Calculated properties

GGA-PBEsol predicts that Ti2NBr (space group P-6m2) (+2% biaxial strain in the (0001) plane) has a lattice parameter a of 3.127 Å, a c-axis lattice parameter of 6.416 Å, a crystallographic density Dx of 5.797 g/cm^3, an average nearest-neighbor distance of 2.314 Å, a min. Br–1NN distance of 2.659 Å and a maximum distance from Br to its first-shell neighbors of 2.659 Å.
GGA-PBE predicts that hcp Ag (space group P63/mmc) (-3.6% biaxial strain in the (0001) plane) has a lattice parameter a of 2.825 Å, a c-axis lattice parameter of 4.942 Å, a crystallographic density Dx of 10.49 g/cm^3, an average nearest-neighbor distance of 2.825 Å, a min. Ag–1NN distance of 2.825 Å and a maximum distance from Ag to its first-shell neighbors of 2.961 Å. Experiment gives unstrained Ag (P63/mmc) a = 2.93, c = 4.79 Å (diffraction). Experiment gives unstrained Ag (phase not stated) a density of 10600 kg/m³ (100 K).
GGA-PBEsol predicts that monoclinic In4GaAlP6 (space group No. 8) has a lattice parameter a of 17.70 Å, a b-axis length of 4.052 Å, a c-axis lattice parameter of 8.103 Å, a crystallographic density Dx of 4.356 g/cm^3, an average nearest-neighbor distance of 2.459 Å and a ∠(a, c) of the conventional cell of 103.2 °.
GGA-PBEsol predicts that tetragonal Ba2HfSnSe6 (space group No. 123) (at 2.5 GPa) has a lattice parameter a of 7.305 Å, a c-axis lattice parameter of 5.144 Å, a crystallographic density Dx of 6.326 g/cm^3, an average nearest-neighbor distance of 2.778 Å and a mean Ba-site bond distance (CN = 12) of 3.647 Å.
GGA-PBEsol predicts that Ti2HfCN2 (space group I4mm) (+2.4% biaxial strain in the (001) plane) has a lattice parameter a of 3.142 Å, a c-axis lattice parameter of 13.01 Å, a crystallographic density Dx of 8.125 g/cm^3, an average nearest-neighbor distance of 2.104 Å, a min. Hf–1NN distance of 2.204 Å and a maximum distance from Hf to its first-shell neighbors of 2.222 Å.
GGA-PBE gives orthorhombic MnFeNi2P2 (space group No. 31) a lattice parameter a of 3.494 Å, a b-axis length of 5.665 Å, a c-axis lattice parameter of 6.742 Å, a crystallographic density Dx of 7.220 g/cm^3, an average nearest-neighbor distance of 2.217 Å and a min. Mn–1NN distance of 2.286 Å.
rev-vdW-DF2 predicts that orthorhombic ordered W0.75Mo0.25Se2 (space group No. 25) has a lattice parameter a of 3.303 Å, a b-axis length of 13.07 Å, a c-axis lattice parameter of 5.721 Å, a crystallographic density Dx of 8.598 g/cm^3, an average nearest-neighbor distance of 2.544 Å and a min. Mo–1NN distance of 2.541 Å.
GGA-PBE predicts that tetragonal WPt (space group No. 123) has a lattice parameter a of 2.738 Å, a c-axis lattice parameter of 4.154 Å, a crystallographic density Dx of 20.21 g/cm^3, an average nearest-neighbor distance of 2.738 Å, a min. Pt–1NN distance of 2.738 Å and a maximum distance from Pt to its first-shell neighbors of 2.839 Å.